Simulation summary

Calculations on InScTe3 in P3m1, no. 156 with r2SCAN+SOC (remark: doubtful: it includes the strain energy of another functional's geometry) yield a formation energy of -0.74 eV per atom.

In the lab, GeMgO3 (ilmenite, R-3) shows a bulk modulus of 195 GPa (diamond-anvil powder XRD). Calculations on GeMgO3 in R32, no. 155 with SevenNet-0+D3(BJ) (machine-learned potential) yield a bulk modulus of 173 GPa.

Calculations on WZ AsGa (uniaxial ε_[11-20] = +3.6%, ε⊥ = 0) with PBE yield a lowest optical phonon at the zone centre (negative if imaginary) of 55.69 cm⁻¹.

With PBEsol, we obtain for rocksalt NTi (uniaxial ε_[001] = +2%, ε⊥ = 0) a density of states at the Fermi level of 0.419 states/eV per atom, a mean Fermi velocity of 7.169 10⁵ m/s, an energy relative to the unstrained cell of 7.077 meV/atom and a uniaxial stress, positive in tension of 11.75 GPa.

Calculations on AsNbPTa in Imm2, no. 44 ((001) plane strained biaxially by +0.75%) with r2SCAN yield a computed band gap of 0.00 eV.

With PBEsol, we obtain for GePd2Si in P21/m, no. 11 ((010) plane strained biaxially by +1.5%) a density of states within about 0.2 eV of the Fermi level of 0.274 states/eV per atom, an energy relative to the unstrained cell of 1.528 meV/atom and a mean in-plane stress, positive in tension of 1.092 GPa.

Calculations on GaMg3N in Pm-3m, no. 221 with SevenNet-0 (machine-learned potential) yield a longitudinal speed of sound in a polycrystal of 5.097 km/s, a transverse speed of sound in a polycrystal of 2.514 km/s and an elastic Debye temperature of 330.6 K.

Calculations on D022 VNi3 in I4/mmm (at 6 GPa) with rSCAN yield a computed band gap of 0.00 eV.

When As3Ga4P (alloy, F-43m) is measured, the band gap is 1.72 eV (film, photoluminescence). With GW (G₀W₀@PBE), we obtain for As3Ga4P in Cm, no. 8 a computed smallest direct gap of 1.491 eV.

With LDA, we obtain for ZrSi4C3Ge2 in R3m (at 3 GPa) (remark: doubtful) a density of states within about 0.2 eV of the Fermi level of 0.302 states/eV per atom.

With LDA, we obtain for RuCoSi2 in P21 a density of states within about 0.2 eV of the Fermi level of 0.794 states/eV per atom and a largest spin moment on one atom of 0.000 μB.

With PBE, we obtain for FeSi-type RuSi in P213, no. 198 a lowest optical phonon at the zone centre (negative if imaginary) of 158.4 cm⁻¹.

Calculations on ClO4Tl in F-43m, no. 216 ((001) plane strained biaxially by +1.5%) with PBE yield a mean electron effective mass of 0.81 electron masses.

In experiments on SrSnO3 (Pnma), the volume is 13.13 Å³/atom (diffraction). With PET-OMat-S+D3(BJ) (machine-learned potential), we obtain for cubic SrSnO3 in Pm-3m a volume of 13.7 Å³ per atom.

With PBE+U, we obtain for Cr3NbO7 in P-1, no. 2 a volume of 11.4 Å³ per atom.

With revPBE, we obtain for AlCu in R-3m, no. 166 a density of states within about 0.2 eV of the Fermi level of 0.352 states/eV per atom.

Calculations on a two-dimensional crystal of Br6Cu2Re with PBE yield a largest spin moment on one atom of 2.195 μB.

With LDA, we obtain for AsSb3Se2Te4 in R3m, no. 160 a volume of 28.1 Å³ per atom.

Calculations on TiSiGe in C2/m (+2.4% biaxial strain in the (001) plane) with revTPSS yield a density of states within about 0.4 eV of the Fermi level of 0.347 states/eV per atom.

Calculations on NiRu5Ti4 in P4/mmm, no. 123 ((110) plane strained biaxially by -0.5%) with PBEsol yield a strain normal to the (110) plane of 0.410 %.

Calculations on Ge2Si3 in C2/m, no. 12 ((001) plane strained biaxially by +1%) with r2SCAN yield a computed smallest direct gap of 1.031 eV.

With r2SCAN, we obtain for O6Si2Ti in C2, no. 5 (-2% uniaxial strain parallel to [010]) a lattice constant a of 9.347 Å, a lattice constant b of 4.814 Å, a lattice constant c of 5.628 Å, a density of 2.624 g/cm³, a mean distance to the nearest neighbour of 1.640 Å and a shortest distance from Ti to its first shell of neighbours of 1.807 Å.

Calculations on CaS2Se2Sn3 in P4/mmm, no. 123 ((001) plane strained biaxially by +2%) with r2SCAN yield an energy relative to the unstrained cell of 8.649 meV/atom and a mean in-plane stress, positive in tension of 2.550 GPa.

Calculations on SrMn4CrO7 in Cmc21 with PBE+U yield a largest spin moment on one atom of 4.500 μB.

With PBE+U, we obtain for BaBe2FeO4 in P-62c, no. 190 a volume of 12.5 Å³ per atom.

Calculations on C3Si2Sn in I-4m2, no. 119 ((001) plane strained biaxially by -2.4%) with HSE06@PBE yield a computed smallest direct gap of 2.680 eV.

With Stillinger-Weber (force field), we obtain for CdSe2Zn in P3m1, no. 156 ((0001) plane strained biaxially by +1.2%) an energy relative to the unstrained cell of 2.785 meV/atom and a mean in-plane stress, positive in tension of 1.500 GPa.

With PBE+D3(BJ), we obtain for Ga2SeS in R3m (+3.38% shear strain between [1-100] and [0001]) a computed band gap of 1.13 eV.

With PW91, we obtain for AgCuNi4Sn2 in Pm, no. 6 (under +3% shear between [001] and [010]) a density of states within about 0.2 eV of the Fermi level of 0.589 states/eV per atom.

With PET-MAD-S 1.6 (machine-learned potential), we obtain for Na4SbNbAs4 in I222 (remark: without LO-TO splitting) a highest zone-center phonon frequency of 289 cm⁻¹.

Calculations on CdSiN2 in R3m with PET-MAD-S 1.6 (machine-learned potential) yield a lowest optical phonon at the zone centre (negative if imaginary) of 126.3 cm⁻¹.

With PBE, we obtain for HfO8Ti2Zr in C2/m, no. 12 (-1.5% uniaxial strain parallel to [001]) an energy relative to the unstrained cell of 1.227 meV/atom and a uniaxial stress, positive in tension of -2.107 GPa.